Simulation summary

When rhombohedral silver tantalum phosphide (AgTaP<sub>2</sub>) (space group #166) is calculated with PBEsol, the heat of formation is -0.16 eV atom⁻¹.
When wurtzite Si<sub>0.5</sub>Ge<sub>0.5</sub> is calculated with MACE-MPA-0 (machine-learned potential), the volume is 21.9 Å³ per atom.
When rhombohedral zinc chloride (ZnCl<sub>2</sub>) (space group #166) is calculated with HSE06@PBE, the computed direct band gap is 5.789 eV.
When trigonal ordered In<sub>0.5</sub>Ga<sub>0.5</sub>P (space group #156) is calculated with PBEsol, the volume is 22.7 Å³ per atom.
We ran PBE on monoclinic Sr2RuSnO6 (space group C2/m) (+2% biaxial strain in the (100) plane) and found that its a-axis length is 9.823 Å, its b-axis lattice constant is 5.798 Å, its c is 5.887 Å, its density is 6.024 g/cm3, its nearest-neighbor distance averaged over all atoms is 2.133 Å and its shortest center-to-vertex distance in the O coordination polyhedron is 2.012 Å.
When Si3N4 (amorphous) is measured, the electron mass is 0.5 m_e (film, approximate value). When alpha-Si<sub>3</sub>N<sub>4</sub> (under biaxial strain of +1.6% in the (10-10) plane) is calculated with RPBE, the CBM effective mass is 0.75 m_0.
We ran PBEsol on a 2D form of Cl2 P2 Ti1 Zr1 (biaxial in-plane strain ε = +1%) and found that its computed electronic band gap is 0.00 eV.
When orthorhombic Al<sub>3</sub>PAs<sub>2</sub> (space group #44) (P = 6 GPa) is calculated with PBEsol, the volume is 20.6 Å³ per atom.
Experimentally, Fe0.5Ni0.5 (alloy, Fm-3m) has a saturation moment per atom of 1.56 μB (single crystal, 300 K, disordered, volume magnetization). When cubic intermetallic NiFe (space group #221) is calculated with RPBE+SOC, the magnetic moment per atom is 1.76 μB/atom.
We ran r2SCAN on hexagonal ordered Sn<sub>0.5</sub>Si<sub>0.5</sub>O<sub>2</sub> (space group #187) (constrained to the GeSiO<sub>4</sub> lattice) and found that its computed electronic band gap is 4.71 eV.
When trigonal intermetallic AuPdSn<sub>2</sub> (space group #162) (P = 2 GPa) is calculated with PBE (remark: doubtful), the DOS within ~0.4 eV of E<sub>F</sub> is 0.378 states/eV per atom.
When NaTlGeF6 (space group F-43m) is calculated with PET-MAD-S 1.6 (machine-learned potential), the volume is 15.7 Å³ per atom.
When orthorhombic TiSi<sub>2</sub>O<sub>6</sub> (space group #21) is calculated with HSE06, the computed direct band gap is 6.232 eV.
When Zn3S2Se (space group Cm) (-1.6% uniaxial strain along [100]) is calculated with HSE06@PBE, the computed electronic band gap is 2.87 eV.
We ran r²SCAN+D4 on hexagonal ordered InSe<sub>0.5</sub>S<sub>0.5</sub> (space group #187) and found that its heat of formation is -0.71 eV atom⁻¹.
We ran PBEsol on AlBNP (space group P3m1) (remark: doubtful) and found that its ε<sub>s</sub> is 10.4.
We ran PBEsol on orthorhombic KNaTaNbO<sub>6</sub> (space group #47) (-2.4% (100) biaxial strain, out-of-plane dimension fixed) and found that its CBM effective mass is 0.38 m_0.
When MgSn3O4 (space group P4mm) is calculated with PBE+D3(BJ), the orientationally averaged effective hole mass (harmonic average) is 1.079 m_0.
We ran LDA on TaTiSi2 (space group Cmmm) and found that its density is 8.083 g/cm3, its nearest-neighbor distance averaged over all atoms is 2.541 Å, its a-axis length is 3.512 Å, its b-axis lattice constant is 4.470 Å, its c is 7.459 Å and its average nearest-neighbor distance at the 12-coordinate Ta site is 2.798 Å.
We ran LDA on hexagonal intermetallic Na<sub>8</sub>InHg<sub>3</sub>Pb<sub>4</sub> (space group #187) (under biaxial strain of +3% in the (0001) plane) and found that its computed electronic band gap is 0.00 eV.
When rhombohedral indium gallium oxide (InGaO<sub>3</sub>) (space group #155) (under biaxial strain of +1% in the (0001) plane) is calculated with PBEsol, the CBM effective mass is 0.17 m_0.
When monoclinic ordered W<sub>0.5</sub>Mo<sub>0.5</sub>S<sub>2</sub> (space group #6) (under biaxial strain of +0.75% in the (001) plane) is calculated with GFN1-xTB (tight binding) (remark: doubtful), the CBM effective mass is 0.73 m_0.
We ran PBEsol on orthorhombic intermetallic NaYIr<sub>5</sub>Au<sub>5</sub> (space group #35) and found that its volume is 18.3 Å³ per atom.
In experiments on GeSb2Te4 (R-3m), the formation enthalpy is -0.1172 eV/atom (layered tetradymite-like, 298 K, silver-saturated, extrapolated from 455-505 K, EMF of galvanic cells). When rhombohedral GeSb<sub>2</sub>Te<sub>4</sub> is calculated with WC (remark: doubtful: it includes the strain energy of another functional's geometry), the heat of formation is -0.01 eV atom⁻¹.
We ran SevenNet-0 (machine-learned potential) on trigonal hafnium zirconium titanium nitride (HfZr<sub>2</sub>Ti<sub>3</sub>N<sub>6</sub>) (space group #156) and found that its elastic stiffness coefficient c<sub>44</sub> is 153.8 GPa, its ν (Hill average) is 0.320, its polycrystalline longitudinal sound velocity is 7.433 km s⁻¹, its polycrystalline shear wave velocity is 3.827 km s⁻¹ and its Debye temperature (elastic) is 576.0 K.
When L10 TiGa (space group #123) is calculated with LDA, the DOS within ~0.2 eV of E<sub>F</sub> is 0.739 states/eV per atom and the average band velocity magnitude at E<sub>F</sub> is 4.067 10⁵ m/s.
We ran r2SCAN on Nb3MoO6 (space group R3) (-0.5% biaxial strain in the (0001) plane) and found that its volume is 11.2 Å³ per atom.
When hexagonal CdGeBi<sub>4</sub>P<sub>2</sub> (space group #187) (P = 3 GPa) is calculated with revPBE (remark: doubtful), the DOS within ~0.2 eV of E<sub>F</sub> is 0.411 states/eV per atom.
We ran PBE on tetragonal ordered Sc<sub>0.5</sub>Al<sub>0.5</sub>N (space group #123) (under biaxial strain of -1.2% in the (100) plane) and found that its computed direct band gap is 0.604 eV.
Experiment gives unstrained RuB2 (Pmmn) a volume of 8.97 Å³/atom (diffraction). When orthorhombic RuB<sub>2</sub> (under biaxial strain of +2.4% in the (001) plane) is calculated with r²SCAN+rVV10, the volume is 9.3 Å³ per atom.
When Mn3FePd3Ni (space group Imm2) (+3% uniaxial strain along [100]) is calculated with PBE (remark: not the ground state), the DOS within ~0.2 eV of E<sub>F</sub> is 0.794 states/eV per atom, the spin polarization near E<sub>F</sub> is -64.11 % and the max. atomic spin moment m<sub>s</sub> is 3.771 Bohr magnetons.
We ran r2SCAN on trigonal rubidium cobalt rhenium oxide (RbCoRe<sub>2</sub>O<sub>8</sub>) (space group #164) and found that its magnetic moment per atom is 0.00 μB/atom.